Calculations on a 2D sheet of tantalum(IV) sulfide with SevenNet-0 (machine-learned potential) (remark: without LO-TO splitting) yield a highest zone-center phonon of 348 cm-1. Calculations on Sb2Ga3AlP6 (P1) with PBE+D3 (remark: doubtful: the gap is so narrow that the bands may be crossed or inverted) yield a computed band gap of 0.04 eV. With LDA, we obtain for ordered Al1.5Ga0.5O3 (No. 8) an electron effective mass of 0.36 m_e. With RPBE+D3, we obtain for Cd6S3Se2Te (No. 8) (uniaxial strain ∥ [100]: +1%) a computed smallest direct gap of 0.595 eV. Calculations on NbZrO4 (No. 125) with PBE yield a volume of 11.3 Å³/atom. With PBE, we obtain for pyrite-type magnesium ditelluride a computed band gap of 1.12 eV. Calculations on LaFe3B4O12 (No. 155) with r2SCAN (remark: not the ground state) yield a volume of 10.3 Å³/atom. Experimentally, LaFe3B4O12 (R32) has a volume of 10.09 Å³/atom (diffraction). With GW (G₀W₀@PBE), we obtain for zinc blende tin carbide (No. 216) a computed band gap of 1.28 eV. Calculations on InYO3 (No. 156) with PBEsol (remark: doubtful: the cell is unstable against strain in DFT) yield an elastic constant C11 of 233.2 GPa, an elastic constant C12 of 171.5 GPa, an elastic constant C13 of 108.4 GPa, an elastic constant C33 of 174.0 GPa and an elastic constant C44 of 59.17 GPa. With r2SCAN, we obtain for GeSi5 (C2/m) (-1.5% uniaxial strain along [010]) a computed band gap of 0.39 eV. Calculations on ferroelectric lithium tantalate (No. 161) (uniaxial strain ∥ [11-20]: -1.5%) with PET-MAD-S 1.6+D3(BJ) (machine-learned potential) yield a lowest optical phonon at the zone centre (negative if imaginary) of 148.5 cm⁻¹. Calculations on Ta2NbSi6 (No. 21) (at p = 5 GPa) with PBEsol yield a density of states at the Fermi level of 0.353 states/eV per atom. With PBEsol, we obtain for barium titanium oxide (No. 6) ((001) in-plane biaxial strain of +1%) a lattice constant b of 4.008 Å and a density of 5.998 g/cm³. Experimentally, unstrained BaTiO3 (phase not stated) has a density of 6.02 g/cm³ (with 0.45 wt% Fe2O3). With r2SCAN+D3(BJ), we obtain for HfZrTi2Te8 (No. 10) a formation energy of -0.92 eV/atom. Calculations on TaTi3Si3Ge (Pmm2) with PET-MAD-S 1.6 (machine-learned potential) yield a formation energy of -0.44 eV/atom. With PBE+D3, we obtain for rutile stannic oxide ((001) in-plane biaxial strain of +1%) a computed band gap of 0.32 eV. In the lab, SnO2 (P42/mnm) shows a band gap of 3.6 eV (n-type). With HSE06, we obtain for NiHI (P63/mmc) a computed band gap of 0.00 eV. With PBEsol, we obtain for ScTaGeO (No. 187) a formation energy of -1.18 eV/atom. With HSE06@PBE, we obtain for SiC (P63/mmc) a computed smallest direct gap of 1.590 eV. In the lab, SiC (3C, F-43m) shows a smallest direct gap of 6.0 eV (298 K). Calculations on Pd3AgCu2Sn2 (No. 6) ((001) in-plane biaxial strain of -0.8%) with PBE yield a lattice constant a of 4.980 Å, a lattice constant b of 4.521 Å, a lattice constant c of 5.779 Å, a density of 10.10 g/cm³, a mean distance to the nearest neighbour of 2.743 Å and a shortest distance from Cu to its first shell of neighbours of 2.728 Å. With LDA, we obtain for Ca3HgCu2O6 (P2/m) a density of states within about 0.4 eV of the Fermi level of 0.127 states/eV per atom. Calculations on KNbWO6 (No. 74) with PBEsol yield a computed band gap of 2.84 eV. Calculations on Ga2SeS (P-6m2) (+2% uniaxial strain along [1-100]) with optB88-vdW yield a hole mass (harmonic mean over directions) of 0.253 m_e. Calculations on RhCo3 (Pm-3m) with PBE yield a lattice constant a of 3.623 Å, a density of 9.768 g/cm³ and a mean distance to the nearest neighbour of 2.562 Å.